Computed values

Crystal, Symmetry, System, experimental value, Theory, Remark, Result
CSe2, P42/mnm, -, -, vdW-DF3-opt2, doubtful, hole conductivity effective mass (directional harmonic mean) 1.061 mₑ
Si, C2/m, +2.4% biaxial strain in the (010) plane, unstrained Si (phase not stated): electron mass 0.19 m_e (light electrons (smaller of two masses)), WC, -, CBM effective mass 0.27 mₑ
C16H28CuN2O2, "C2/c, No. 15", -, -, vdW-DF, -, magnetization M 0.02 μB/atom
CaWO4, "R-3m, No. 166", -, -, PBEsol+U, -, calculated minimum direct band gap 2.424 eV
SnI3Br, "Pmn2_1, No. 31", -, -, vdW-DF-C09, doubtful: it includes the strain energy of another functional's geometry, heat of formation -0.79 eV per atom
Sr4Bi2S, I4/mmm, -, -, DFT (PBEsol), -, atomic volume 36.7 A^3/atom
2H-WTe2, "P6_3/mmc, No. 194", at 2 GPa, -, LAK, -, hole conductivity effective mass (directional harmonic mean) 0.433 mₑ; median photon energy of the optical transitions 3.778 eV
Eu4Sb2O, I4/mmm, +1.6% biaxial strain in the (001) plane, -, DFT (PBEsol), -, atomic volume 27.4 A^3/atom
La4Y2Ge3Se3, "P-1, No. 2", -, -, DFT (PBEsol), -, density of states within about 0.4 eV of the Fermi energy 0.404 states/eV per atom; configurational energy (C2/m ordering taken as zero) 0.075 meV atom⁻¹
beta-AgGaO2, -, +1% (100) biaxial strain, unstrained AgGaO2 (Pna21): band gap 2.2 eV (powder), DFT (LDA), -, calculated minimum direct band gap 0.318 eV
NaCuSe, "Cmme, No. 67", +2% (001) biaxial strain, -, DD-r2SCANH, -, onset energy of strong light absorption (abs. coeff. 10/μm) 4.445 eV; spectral reflectance at 589 nm 14.37 %; refractive index n (λ = 589 nm) 2.221; imaginary part of the refractive index at 589 nm 0.000; refractive index n (λ = 193 nm) 1.937; imaginary part of the refractive index at 193 nm 1.621
Cd4HgS4Te, Cm, "+1.6% biaxial strain in the (001) plane, other dimensions held", -, DFT (r2SCAN), doubtful: two programs disagree under PBEsol, strain energy E_s 4.553 meV atom⁻¹